{"formula": "LaTaP2Cl2", "sg": "R-3m", "xc": "rev-vdW-DF2", "mean atomic volume [Å³ per atom]": 23.1}
{"formula": "NaLiClI", "sg": "R3m", "case": "at a pressure of 0.5 GPa", "xc": "DFT (PBE)", "relative change in volume ΔV/V0 [%]": -2.296}
{"formula": "W2Se3S", "sg": "Cm", "case": "+0.8% biaxial strain in the (001) plane", "xc": "r2SCAN+D3(BJ)", "maximum distance from W to its first-shell neighbors [Å]": 2.539, "out-of-plane strain normal to (001) [%]": -0.446}
{"formula": "RbLaS2", "sg": "R-3m", "case": "(0001) plane strained biaxially by -1%", "xc": "DFT (PBE)", "a [Å]": 4.281, "c [Å]": 23.21, "theoretical density [g/cm3]": 3.900, "average nearest-neighbor distance [Å]": 3.033, "shortest bond length from La to its first coordination sphere [Å]": 2.911, "maximum distance from La to its first-shell neighbors [Å]": 2.911, "experiment": "unstrained RbLaS2 (R-3m): a = 4.296 Å (X-ray diffraction)"}
{"formula": "ScPb2NbO6", "sg": "Amm2", "case": "biaxially strained by +2% in the (001) plane, cell otherwise fixed", "xc": "DFT (PBEsol)", "remark": "without LO-TO splitting", "highest Γ-point phonon frequency [cm-1]": 692}
{"formula": "ordered PbS0.5Se0.5", "sg": "R-3m", "xc": "DFT (PBE)", "energy difference ΔE with respect to the Pmm2 phase [meV per atom]": -7.31}
{"formula": "Sr2HfTiO6", "sg": "Amm2", "xc": "DFT (PBE)", "lowest optical-branch frequency at the BZ center (negative for an imaginary mode) [cm-1]": 73.86}
{"formula": "Fe5Pd2PtNi2", "sg": "P4mm", "xc": "PET-OMat-S (machine-learned potential)", "polycrystalline shear modulus in the Voigt-Reuss-Hill approximation [GPa]": 96.60, "Young's modulus E in the Hill approximation [GPa]": 238.2, "elastic constant C11 [GPa]": 319.7, "elastic constant C12 [GPa]": 26.88, "elastic constant C13 [GPa]": 105.2, "elastic constant C33 [GPa]": 223.3}
{"formula": "titanium disulfide", "sg": "P-3m1", "case": "(0001) plane strained biaxially by +3%", "xc": "r2SCAN+rVV10", "calculated direct band gap [eV]": 0.485}
{"formula": "corundum-type titanium(III) oxide", "xc": "DFT (PBEsol)", "mean atomic volume [Å³ per atom]": 10.2, "experiment": "volume 10.53 Å³/atom (diffraction)"}
{"formula": "ordered Sn0.25Ge0.75", "sg": "R3m", "case": "ε_[11-20] = -1.5%, uniaxial", "xc": "r2SCAN meta-GGA", "DOS within ~0.2 eV of EF [states/eV per atom]": 0.033, "energy difference ΔE with respect to the unstrained lattice [meV per atom]": 2.061, "uniaxial normal stress (compression negative) [GPa]": -1.569}
{"formula": "WRuN2", "sg": "P3m1", "xc": "PET-OMat-S (machine-learned potential)", "compression modulus [GPa]": 238}